{"formula": "AuInS2", "sg": "P4_2/m, No. 84", "case": "under biaxial strain of -0.5% in the (001) plane", "xc": "DFT-HSE06", "average volume per atom [Å³ per atom]": 34.2}
{"formula": "KLaTi2O6", "sg": "Amm2, No. 38", "case": "starting from the Amm2 structure", "xc": "DFT-PBEsol", "average volume per atom [Å³ per atom]": 11.8}
{"formula": "ZrGeO4", "sg": "P4/nbm, No. 125", "case": "under biaxial strain of +2% in the (001) plane", "xc": "DFT-HSE06", "average volume per atom [Å³ per atom]": 10.5, "expt.": "unstrained ZrGeO4 (I41/a): volume = 10.41 Å³/atom (diffraction)"}
{"formula": "corundum-type In2S3", "xc": "PET-OMAD-S (machine-learned potential)", "average volume per atom [Å³ per atom]": 22.0, "expt.": "volume = 21.83 Å³/atom (diffraction)"}
{"formula": "c-Hf3N4", "case": "under biaxial strain of -1.5% in the (110) plane", "xc": "PET-MAD-S 1.6 (machine-learned potential)", "average volume per atom [Å³ per atom]": 10.7, "expt.": "unstrained Hf3N4 (I-43d): volume = 10.75 Å³/atom (diffraction)"}
{"formula": "ZrNb2AlC2", "sg": "P6_3/mmc, No. 194", "xc": "DFT-r2SCAN", "average volume per atom [Å³ per atom]": 14.1}
{"formula": "Ga3Te4", "sg": "C2/m, No. 12", "xc": "DFT-r2SCAN", "average volume per atom [Å³ per atom]": 29.5}
{"formula": "HfSnMgN", "sg": "Cmcm, No. 63", "xc": "rVV10", "average volume per atom [Å³ per atom]": 21.5}
{"formula": "HfGe2", "sg": "Cmcm", "xc": "DFT-r2SCAN", "average volume per atom [Å³ per atom]": 17.7, "expt.": "volume = 18.03 Å³/atom (diffraction)"}
{"formula": "Mg3Y3RhAgCu", "sg": "P-6, No. 174", "xc": "DFT-PBEsol", "average volume per atom [Å³ per atom]": 21.2}
{"formula": "Pt7LiCu4", "sg": "Pmm2, No. 25", "xc": "SevenNet-0 (machine-learned potential)", "average volume per atom [Å³ per atom]": 14.4}
{"formula": "In5GaSb6", "sg": "C222", "xc": "DFT-PBEsol", "average volume per atom [Å³ per atom]": 33.6}
{"formula": "Mg3Zn2Te5", "sg": "Cm", "xc": "DFT-PBEsol", "average volume per atom [Å³ per atom]": 31.1}
{"formula": "MgCuSTe", "sg": "P4/mmm, No. 123", "xc": "DFT-r2SCAN", "average volume per atom [Å³ per atom]": 19.9}
{"formula": "NbMn8Fe3", "sg": "P3m1", "xc": "SevenNet-0 (machine-learned potential)", "average volume per atom [Å³ per atom]": 11.7}
{"formula": "V2Ta3W2C7", "sg": "R3m, No. 160", "xc": "SevenNet-l3i5 (machine-learned potential)", "average volume per atom [Å³ per atom]": 10.4}
{"formula": "ordered Hg0.75Zn0.25S0.5Te0.5", "sg": "P3m1, No. 156", "case": "under biaxial strain of -2.4% in the (0001) plane", "xc": "DFT-r2SCAN", "average volume per atom [Å³ per atom]": 28.1}
{"formula": "PF3", "sg": "Ama2, No. 40", "case": "under biaxial strain of +1.5% in the (100) plane", "xc": "rev-vdW-DF2", "average volume per atom [Å³ per atom]": 17.3}
{"formula": "CdGeS2", "sg": "P4/mmm, No. 123", "xc": "DFT-PBEsol", "average volume per atom [Å³ per atom]": 19.4}
{"formula": "KReF6", "sg": "R-3m, No. 166", "xc": "DFT-r2SCAN", "average volume per atom [Å³ per atom]": 15.0}
{"formula": "Y3PdIn5", "sg": "P-62m, No. 189", "case": "-1.5% strain applied along the [1-100] axis", "xc": "DFT-r2SCAN", "average volume per atom [Å³ per atom]": 23.9}
{"formula": "LaAuZn2Si", "sg": "Imm2, No. 44", "xc": "PET-MAD-S 1.6 (machine-learned potential)", "average volume per atom [Å³ per atom]": 19.1}
{"formula": "Ni2Fe2Co2Pd", "sg": "Cm, No. 8", "case": "R3m chemical order, 0% hetero-pairs", "xc": "MACE-MPA-0 (machine-learned potential)", "average volume per atom [Å³ per atom]": 12.1}
{"formula": "C12H8N2O4", "sg": "P-1, No. 2", "case": "at a pressure of 1 GPa", "xc": "HSE06+D3", "average volume per atom [Å³ per atom]": 9.0, "expt.": "C12H8N2O4 (P-1) at ambient pressure: volume = 9.78 Å³/atom (298 K, diffraction)"}
{"formula": "Pt3Al", "sg": "Cmmm, No. 65", "xc": "PET-OMat-S (machine-learned potential)", "average volume per atom [Å³ per atom]": 15.2}
{"formula": "ordered W0.75Mo0.25O3", "sg": "I4mm, No. 107", "case": "+2.4% strain applied along the [100] axis", "xc": "DFT-HSE06", "average volume per atom [Å³ per atom]": 14.1}
{"formula": "ordered Cd0.75Zn0.25S0.75Te0.25", "sg": "P3m1, No. 156", "case": "at a pressure of 1 GPa", "xc": "DFT-r2SCAN", "average volume per atom [Å³ per atom]": 25.7}
{"formula": "KLuFeCl6", "sg": "P312", "xc": "SevenNet-l3i5 (machine-learned potential)", "average volume per atom [Å³ per atom]": 28.9}
{"formula": "ordered Sr0.5Ca1.5Ge3", "sg": "Pm, No. 6", "xc": "HISS", "average volume per atom [Å³ per atom]": 28.5}
{"formula": "InGa2", "sg": "I4/mmm, No. 139", "case": "+1% strain applied along the [100] axis", "xc": "PET-MAD-S 1.6 (machine-learned potential)", "average volume per atom [Å³ per atom]": 20.7}
{"formula": "CaCu2ZrS4", "sg": "I222, No. 23", "case": "at a pressure of 3 GPa", "xc": "DFT-PBEsol", "average volume per atom [Å³ per atom]": 18.5}
{"formula": "Sr4CaS5", "sg": "I4/mmm", "xc": "DFT-r2SCAN", "average volume per atom [Å³ per atom]": 26.8}